{"formula": "CdHgMn2Te4", "sg": "P3m1", "xc": "PBEsol", "remark": "not the ground state", "net spin moment [Bohr magnetons per atom]": 1.25}
{"formula": "LiSrCuF6", "sg": "P312", "case": "+2.25% uniaxial strain along [1-100], other dimensions held", "xc": "PBEsol", "net spin moment [Bohr magnetons per atom]": 0.22}
{"formula": "D03 Fe3Ga", "sg": "Fm-3m", "xc": "LDA", "net spin moment [Bohr magnetons per atom]": 1.39}
{"formula": "CrBr2Cl", "sg": "P1", "xc": "HSE06", "net spin moment [Bohr magnetons per atom]": 0.75}
{"formula": "V3GaO6", "sg": "R3", "case": "cell parameters taken from ScV3O6", "xc": "SOGGA", "net spin moment [Bohr magnetons per atom]": 0.60}
{"formula": "VFeCoGa", "sg": "F-43m", "case": "ε_biax = +1.6% in the (001) plane, all other strains zero", "xc": "r2SCAN", "remark": "doubtful", "net spin moment [Bohr magnetons per atom]": 0.38}
{"formula": "NaRuF6", "sg": "R-3", "case": "+1% biaxial strain in the (0001) plane", "xc": "r2SCAN+SOC", "net spin moment [Bohr magnetons per atom]": 0.37}
{"formula": "MgTi2Sn", "sg": "P4/mmm", "case": "cell parameters taken from MgSc2Sn", "xc": "LDA", "remark": "doubtful", "net spin moment [Bohr magnetons per atom]": 0.00}
{"formula": "CoFe2Cu2", "sg": "P2/m", "xc": "r2SCAN", "net spin moment [Bohr magnetons per atom]": 1.53}
{"formula": "EuPtSn2Si", "sg": "I4mm", "xc": "PBEsol+U+SOC", "net spin moment [Bohr magnetons per atom]": 1.39}
{"formula": "D03 Fe3Al", "case": "(111) biaxial strain, ε = +1.2%", "lab value": "unstrained Fe3Al (Fm-3m): saturation moment per atom = 1.3 μB", "xc": "r2SCAN", "net spin moment [Bohr magnetons per atom]": 1.88}
{"formula": "MnBeZn2O4", "sg": "I-42m", "xc": "PBE0", "net spin moment [Bohr magnetons per atom]": 0.62}
{"formula": "VOsPt2", "sg": "P4/mmm", "xc": "r2SCAN+rVV10", "net spin moment [Bohr magnetons per atom]": 0.13}
{"formula": "Cs2MoOI5", "sg": "I4mm", "xc": "TASK", "remark": "not the ground state", "net spin moment [Bohr magnetons per atom]": 0.11}
{"formula": "Ba2FeGa", "sg": "R3m", "xc": "HSE06", "net spin moment [Bohr magnetons per atom]": 0.00}
{"formula": "Ru2Co", "sg": "P63/mmc", "case": "on the lattice of Fe2Co", "xc": "PBEsol", "net spin moment [Bohr magnetons per atom]": 0.25}
{"formula": "CoRh", "sg": "Amm2", "xc": "HSE12", "remark": "doubtful: the cell isn't fully relaxed", "net spin moment [Bohr magnetons per atom]": 1.63}
{"formula": "Ti2CoAl", "sg": "F-43m", "xc": "r2SCAN", "remark": "doubtful", "net spin moment [Bohr magnetons per atom]": 0.50}
{"formula": "corundum V2O3", "sg": "R-3c", "case": "-2% biaxial strain in the (11-20) plane", "xc": "mBEEF", "net spin moment [Bohr magnetons per atom]": 0.80}
{"formula": "Co8B3C", "sg": "P422", "xc": "PBEsol", "net spin moment [Bohr magnetons per atom]": 0.59}
{"formula": "BaEu4Sc", "sg": "P4/mmm", "xc": "PBEsol", "net spin moment [Bohr magnetons per atom]": 4.92}
{"formula": "CrPt4Pd", "sg": "Pmmm", "xc": "LDA", "net spin moment [Bohr magnetons per atom]": 0.19}
{"formula": "Mn3Pt", "sg": "Pm-3m", "xc": "r2SCAN", "net spin moment [Bohr magnetons per atom]": 3.07}
{"formula": "Heusler MnCo2Sn", "case": "uniaxial [110] strain of +3%", "lab value": "unstrained MnCo2Sn (Fm-3m): saturation moment per atom = 1.235 μB (powder, 5 K, SQUID)", "xc": "LDA", "net spin moment [Bohr magnetons per atom]": 1.25}
{"formula": "PtNO2F6", "sg": "Cmmm", "case": "at 3 GPa", "xc": "rVV10", "net spin moment [Bohr magnetons per atom]": 0.10}
{"formula": "Rh2Co3Ni", "sg": "C2/m", "xc": "AM05", "net spin moment [Bohr magnetons per atom]": 1.13}
{"formula": "CaRuO4", "sg": "I4_1/a", "xc": "r2SCANh", "net spin moment [Bohr magnetons per atom]": 0.00}
{"formula": "CoNi2Ag", "sg": "R-3m", "xc": "rev-vdW-DF2", "net spin moment [Bohr magnetons per atom]": 0.72}
{"formula": "Sr2FeNbO6", "sg": "Fm-3m", "xc": "PBEsol", "remark": "not the ground state; doubtful: two programs disagree under PBEsol", "net spin moment [Bohr magnetons per atom]": 0.42}
{"formula": "VSTe", "sg": "P3m1", "xc": "HSE12s", "net spin moment [Bohr magnetons per atom]": 0.48}
{"formula": "full-Heusler MnCo2Al", "case": "(111) biaxial strain, ε = +1.2%", "lab value": "unstrained MnCo2Al (Fm-3m): saturation moment per atom = 1.002 μB (polycrystal, 4.2 K, magnetisation at 70 kOe)", "xc": "PBEsol+SOC", "net spin moment [Bohr magnetons per atom]": 1.01}
{"formula": "Nb3FeRh2", "sg": "P4/mmm", "xc": "HSE06", "net spin moment [Bohr magnetons per atom]": 0.43}